## Mo3Nb5 in P4/mmm, +2% equibiaxial strain in (100)
SevenNet-l3i5 (machine-learned potential) results
volume: 17.7 Å³/atom

## YGaO3 in R-3c
PBEsol results
volume: 10.9 Å³/atom

## ordered CdSe0.75S0.25 in Amm2
Stillinger-Weber (force field) results
volume: 29.3 Å³/atom

## AcF6In in R-3m, under an applied pressure of 8 GPa
optB86b-vdW results
volume: 13.2 Å³/atom

## zinc-blende BP in F-43m, +1% uniaxial strain along [110]
r2SCAN results
volume: 11.8 Å³/atom
experiment: unstrained BP (F-43m): volume 11.68 Å³/atom (diffraction)

## Ag2Au3Zn in P4/mmm
PBEsol results
volume: 16.3 Å³/atom

## CdHg3Se3Te in R3m
r2SCAN results
volume: 30.8 Å³/atom

## Au3Ru in Cmmm
PET-MAD-S 1.6 (machine-learned potential) results
volume: 16.5 Å³/atom